When MgSnO3 (space group R3c) is calculated with SCAN, the computed minimum vertical band gap is 3.217 eV.

When HfTeH<sub>2</sub> (space group R3m) is calculated with optB88-vdW, the elastic modulus C<sub>13</sub> is 34.29 GPa, the elastic modulus C<sub>33</sub> is 195.6 GPa, the elastic modulus C<sub>44</sub> is 43.01 GPa, the Hill-averaged Poisson ratio is 0.234, the longitudinal wave velocity of the polycrystalline aggregate is 4.343 km s⁻¹ and the isotropic aggregate V<sub>S</sub> is 2.560 km s⁻¹.

When LiLuSeTe (space group P3m1) is calculated with PBEsol, the computed minimum vertical band gap is 2.588 eV.

When HfTiN<sub>2</sub>S (space group I4mm) (+0.5% (001) biaxial strain) is calculated with r2SCAN, the V/N is 18.4 Å^3/atom.

We ran MS2 on PbNb<sub>2</sub>GaSb<sub>2</sub> (space group P-4m2) and found that its density of states within about 0.2 eV of the Fermi energy is 0.401 states/eV per atom.

When B20 PtAl (space group P2<sub>1</sub>3) (uniaxial [111] strain of +3.6%) is calculated with HSE06, the softest optical mode frequency at q = 0 (negative if unstable) is 89.95 cm⁻¹.

Experimentally, ZrSSe (alloy, P-3m1) has a band gap of 1.32 eV (optical absorption). When ZrSSe (space group Pmn2<sub>1</sub>) is calculated with HSE06, the computed bandgap energy is 1.38 eV.

We ran PBEsol on LaHf<sub>2</sub>Cu<sub>3</sub>In<sub>6</sub> (space group C2/m) and found that its B<sub>0</sub> is 88 GPa.

Experiment gives CdSe (Fm-3m) a bulk modulus of 74 GPa (6-coordinate, high-pressure phase). When CdSe (space group Fm-3m) is calculated with r2SCAN, the B<sub>0</sub> is 71 GPa.

We ran r2SCAN on Mn2FeIn (space group F-43m) (remark: not the ground state; doubtful) and found that its softest optical mode frequency at q = 0 (negative if unstable) is 143.3 cm⁻¹.

When ordered MgS<sub>0.5</sub>Se<sub>0.5</sub> (space group R-3m) is calculated with r2SCAN (remark: without LO-TO splitting), the highest Γ-point phonon frequency is 351 cm⁻¹.

When unstrained SiO2 (phase not stated) is measured, the static permittivity is 3.9. When coesite (SiO<sub>2</sub>) (-0.5% (010) biaxial strain) is calculated with PBEsol, the static ε<sub>r</sub> is 5.4.

We ran PBEsol on SrRu<sub>3</sub>Ga<sub>2</sub> (space group P6/mmm) and found that its mass per unit volume is 8.475 g/cm^3, its mean nearest-neighbour distance is 2.658 Å, its a-axis lattice constant is 5.450 Å, its c-axis lattice parameter is 4.039 Å and its mean bond length between the Ru site and its 8 nearest neighbours is 2.643 Å.

When BaCuAl<sub>3</sub> (space group I4mm) is calculated with PBEsol+D3 (remark: doubtful: it includes the strain energy of another functional's geometry), the E<sub>form</sub> is -0.20 eV atom⁻¹.

When Ba<sub>3</sub>GeO (space group Pm-3m) is calculated with MACE-MPA-0 (machine-learned potential), the longitudinal wave velocity of the polycrystalline aggregate is 3.649 km s⁻¹, the isotropic aggregate V<sub>S</sub> is 2.039 km s⁻¹ and the Debye temperature derived from elastic moduli is 214.1 K.

We ran optB88-vdW on ScSbSeTe<sub>2</sub> (space group C2/m) and found that its m<sub>h</sub>* (harmonic average over directions) is 0.397 m_e.

We ran PBEsol on ordered Hg<sub>0.375</sub>Cd<sub>0.625</sub>S (space group R3m) (remark: doubtful: the gap is so narrow that the bands may be inverted) and found that its electron effective mass m* is 0.04 m_e.

When YTiRh<sub>2</sub> (space group P4/mmm) is calculated with PBEsol, the E<sub>form</sub> is -0.75 eV atom⁻¹.

We ran r2SCAN on Zr<sub>4</sub>PdPtSi<sub>4</sub> (space group C2/m) and found that its density of states within about 0.4 eV of the Fermi energy is 0.532 states/eV per atom, its highest phonon frequency at q = 0 for the cell used in the calculation is 443.5 cm⁻¹ and its formation energy referenced to the Immm phases of Zr<sub>2</sub>PtSi<sub>2</sub> and Zr<sub>2</sub>PdSi<sub>2</sub> is -1.298 meV/atom.

When LaFe2Si (space group R-3m) is calculated with rVV10, the magnetic moment per atom is 0.63 Bohr magnetons per atom.

When Nb<sub>2</sub>MoO<sub>8</sub> (space group P1) is calculated with optB86b-vdW, the m<sub>h</sub>* (harmonic average over directions) is 2.046 m_e.

When TaFePtPd (space group I-4m2) is calculated with LDA, the E<sub>form</sub> is -0.39 eV atom⁻¹.

We ran r2SCAN on Cs<sub>2</sub>PdSe<sub>2</sub> (space group Immm) (remark: without LO-TO splitting) and found that its highest Γ-point phonon frequency is 226 cm⁻¹.

We ran r2SCAN on CaMgLaGa (space group F-43m) and found that its E<sub>form</sub> is -0.35 eV atom⁻¹.